1. orthorhombic ordered Hf0.5Ti0.5O2 [#47]: SCAN (remark: doubtful: it includes the strain energy of another functional's geometry) formation energy -3.6 eV per atom [expt.: HfTiO4 (orthorhombic alpha-PbO2 type, disordered, Pbcn): formation enthalpy = -2034 kJ/mol (powder, 298 K, oxide-melt solution calorimetry with tabulated oxide enthalpies)]
2. monoclinic Sc5InN6 [#12]: PW91 (remark: doubtful: it includes the strain energy of another functional's geometry) formation energy -1.6 eV per atom
3. monoclinic ordered WSe1.5Te0.5 [#12], 2D form, 1L nanosheet: PBE (remark: doubtful: it includes the strain energy of another functional's geometry) formation energy -0.4 eV per atom
4. tetragonal ordered PbSnTe0.5Se1.5 [#139]: PBEsol formation energy -0.4 eV per atom
5. orthorhombic TaNb2CN2 [#71]: PBEsol formation energy -1.0 eV per atom
6. rhombohedral V6Bi3Sb [#160]: SCAN (remark: doubtful: it includes the strain energy of another functional's geometry) formation energy 0.0 eV per atom
7. tetragonal PbCaRu2O6 [#121]: LDA (remark: doubtful: it includes the strain energy of another functional's geometry) formation energy -1.7 eV per atom
8. tetragonal BaMgSi [#129]: rev-vdW-DF2 (remark: doubtful: it includes the strain energy of another functional's geometry) formation energy -0.4 eV per atom
9. monoclinic AgAlSb4O12 [#10]: SevenNet-l3i5 (machine-learned potential) formation energy -1.4 eV per atom
10. monoclinic SnPbSi3Ge5 [#8]: r2SCAN formation energy 0.1 eV per atom
11. Sn2PtS2Se4 [Cm], sheet, 1 layer: PBE (remark: doubtful: it includes the strain energy of another functional's geometry) formation energy -0.3 eV per atom
12. tetragonal ordered K1.5Na0.5Ga3 [#107]: LDA formation energy -0.2 eV per atom
13. orthorhombic Pd4Ni2Ge3 [#38]: MACE-MPA-0 (machine-learned potential) formation energy -0.5 eV per atom
14. rhombohedral Pb2PF [#166]: PET-MAD-S 1.6 (machine-learned potential) formation energy -0.9 eV per atom
15. AlSb [F-43m]: LAK formation energy -0.2 eV per atom [expt.: formation enthalpy = -50.4 kJ/mol]
16. monoclinic Al3Ga3As2P4 [#8]: WC formation energy -0.5 eV per atom